BEEF-vdW predicts that sursassite Mn2Al3Si3O11(OH)3 has a lattice parameter a of 8.765 Å, a b-axis lattice constant of 5.827 Å, a lattice parameter c of 9.820 Å and a unit cell parameter beta of 109.28 degrees.
BEEF-vdW predicts that orthorhombic mercuric chloride (Pnma) (remark: it relaxed far from the starting structure) has a lattice parameter a of 13.357 Å, a b-axis lattice constant of 6.703 Å and a lattice parameter c of 4.678 Å. As measured, it has a = 12.735, b = 5.963, c = 4.325 Å (diffraction, on the paper's own axes).
r2SCAN+D3 gives monoclinic KSb (P2_1/c) a lattice parameter a of 7.135 Å, a b-axis lattice constant of 6.921 Å, a lattice parameter c of 13.325 Å and a unit cell parameter beta of 115.06 degrees. In the lab, it shows a = 7.156, b = 6.917, c = 13.355 Å (diffraction, on the paper's own axes).
r2SCAN+rVV10 gives chalcopyrite zinc silicon phosphide a lattice parameter a of 5.363 Å and a lattice parameter c of 10.441 Å. As measured, it has a = 5.4, c = 10.441 Å (chalcopyrite, 298 K).
revTPSS gives hexagonal YbAgGe (P-62m) a lattice parameter a of 7.006 Å and a lattice parameter c of 4.236 Å. Experiment gives it a = 7.05, c = 4.14 Å (ZrNiAl type, 298 K).
B3LYP gives α-molybdenum trioxide (Pnma) (remark: it relaxed far from the starting structure) a lattice parameter a of 16.736 Å, a b-axis lattice constant of 3.671 Å and a lattice parameter c of 3.940 Å. Measurements on it find a = 13.864, b = 3.698, c = 3.958 Å (powder X-ray diffraction, on the paper's own axes).
HSE06+D3 gives half-Heusler YNiSb a lattice parameter a of 6.210 Å. Experiment gives YNiSb (F-43m) a = 6.312 Å (diffraction).
DFT-PBEsol gives Ni2TiIn (Fm-3m) a lattice parameter a of 6.036 Å. Experimentally, Ni2TiIn (Fm-3m) has a = 6.099 Å (Cu2MnAl type).
revPBE predicts that vanadium aluminum carbide MAX phase has a lattice parameter a of 2.919 Å and a lattice parameter c of 13.201 Å. Experiment gives it a = 2.91, c = 13.19 Å (MAX phase).
r2SCAN+D3 gives monoclinic potassium lead chloride (P2_1/c) (remark: it relaxed far from the starting structure) a lattice parameter a of 8.814 Å, a b-axis lattice constant of 7.899 Å, a lattice parameter c of 12.452 Å and a unit cell parameter beta of 89.99 degrees.
r2SCAN-L gives chalcopyrite silver gallium sulfide (I-42d) a lattice parameter a of 5.792 Å and a lattice parameter c of 10.370 Å. In experiments on AgGaS2 (I-42d), a = 5.755, c = 10.28 Å (chalcopyrite, 298 K).
r2SCAN+D3 predicts that cubic Laves phase HoPt2 has a lattice parameter a of 7.578 Å. Experimentally, it has a = 7.586 Å (diffraction).
DFT (r2SCAN) predicts that L10 PtHg has a lattice parameter a of 3.002 Å and a lattice parameter c of 3.906 Å. Experimentally, it has a = 2.971, c = 3.825 Å (diffraction).
SCAN predicts that cubic potassium hexaboride (Pm-3m) has a lattice parameter a of 4.199 Å. Experimentally, KB6 (Pm-3m) has a = 4.232 Å.
DFT-PBEsol gives calcite-type zinc carbonate a lattice parameter a of 4.656 Å and a lattice parameter c of 14.905 Å. In the lab, it shows a = 4.653, c = 15.025 Å (calcite type (smithsonite), 299 K, X-ray diffraction).
r2SCAN+D3 gives tetragonal Nb5Ga3 (I4/mcm) a lattice parameter a of 10.268 Å and a lattice parameter c of 5.024 Å. Experiment gives it a = 10.306, c = 5.07 Å (W5Si3 type).
hybrid DFT (HSE06) predicts that corundum-type Co4Nb2O9 has a lattice parameter a of 5.169 Å and a lattice parameter c of 14.094 Å. Experiment gives Co4Nb2O9 (P-3c1) a = 5.177, c = 14.168 Å (diffraction).
DFT (r2SCAN) gives tetragonal Li2EuGeS4 (I-42m) a lattice parameter a of 6.534 Å. In experiments on it, a = 6.545, c = 7.696 Å.
hybrid DFT (HSE06) gives Ba3Sr2Ti5O15 (C2/m) a lattice parameter a of 16.725 Å and a b-axis lattice constant of 5.581 Å.
r2SCAN+D3 gives gamma-Ni31Si12 a lattice parameter a of 6.563 Å and a lattice parameter c of 12.085 Å. Experiment gives Ni31Si12 (P321) a = 6.667, c = 12.277 Å (γ, Ni31Si12 type).
r2SCAN0 predicts that tetragonal HfAu2 (I4/mmm) has a lattice parameter a of 3.538 Å and a lattice parameter c of 8.716 Å. Experimentally, it has a = 3.527, c = 8.663 Å (MoSi2 type).
MS2 gives tetragonal copper(II) metaarsenite (P4_2/mbc) a lattice parameter a of 8.749 Å and a lattice parameter c of 5.515 Å. When it is measured, a = 8.59, c = 5.57 Å (trippkeite, single crystal, X-ray diffraction).
DFT (LDA) predicts that Rh2TiSn (I4/mmm) has a lattice parameter a of 4.048 Å and a lattice parameter c of 7.268 Å.
DFT-PBEsol gives orthorhombic thallium tetrathiophosphate (Pnma) a lattice parameter a of 8.737 Å, a b-axis lattice constant of 10.640 Å and a lattice parameter c of 8.949 Å. Experimentally, Tl3PS4 (Pnma) has a = 8.733, b = 10.849, c = 8.959 Å (diffraction, on the paper's own axes).